Calculated properties

| crystal | symmetry | case | measured | theory | result |
|---|---|---|---|---|---|
| monoclinic AgCNS | - | - | - | PBEsol | minimum optical phonon frequency ω_min at the Γ point (imaginary modes negative) 29.20 cm^-1; average ε∞ 5.065; long-wavelength index of refraction (isotropic average) 2.251 |
| Ga6N2P3As | P3m1 | +1% biaxial strain in the (0001) plane | - | r2SCAN | minimum optical phonon frequency ω_min at the Γ point (imaginary modes negative) 47.12 cm^-1 |
| defect stannite ZnGa2Se4 | I-42m | - | - | r2SCAN | atomic volume 24.0 Å³/atom |
| Cu2ZrS3 | C2/m | - | - | PBEsol | bulk modulus B 61 GPa |
| Ga2BP3 | P3m1 | +2.4% uniaxial strain along [0001] | - | B3LYP | theoretical smallest direct gap 2.230 eV |
| FrCs2ScF6 | I4/m | - | - | r2SCAN | electron effective mass m* 0.46 m_e |
| tricopper silicide | Pmm2 | - | - | HSE06 | density of states within about 0.2 eV of the Fermi energy 0.214 states/eV per atom; mean Fermi speed 11.00 10⁵ m/s |
| TiBiS2 | P-6m2 | - | - | LDA | E_form -1.11 eV per atom |
| Pb3HgSe2Te2 | R3m | - | - | PET-MAD-S 1.6 (machine-learned potential) | minimum optical phonon frequency ω_min at the Γ point (imaginary modes negative) 28.64 cm^-1 |
| rock salt titanium carbide | - | +1% uniaxial strain along [110] | - | PET-OMat-S (machine-learned potential) | E_strained − E_unstrained 1.177 meV atom⁻¹; uniaxial normal stress (compression negative) 3.699 GPa |
| chalcopyrite CdGeP2 | I-42d | -1% uniaxial strain along [001] | unstrained CdGeP2 (I-42d): volume 22.15 Å³/atom (diffraction) | PET-OMat-S (machine-learned potential) | atomic volume 23.0 Å³/atom |
| ScIrCoIn | F-43m | - | - | HSE06 | theoretical energy gap 0.00 eV |